LaMn2Si2 (I4/mmm)
functional: PBE
V/N: 17.1 Å^3/atom
observed: volume 17.96 Å³/atom (diffraction)

Ba2InO3Br (P4/nmm)
functional: r²SCAN
theoretical band gap: 2.53 eV

Mn2Ni3Ge (I4/mmm)
functional: PBE
magnetization M: 0.64 Bohr magnetons per atom

T-phase BiFeO3
functional: r²SCAN+U
theoretical band gap: 2.10 eV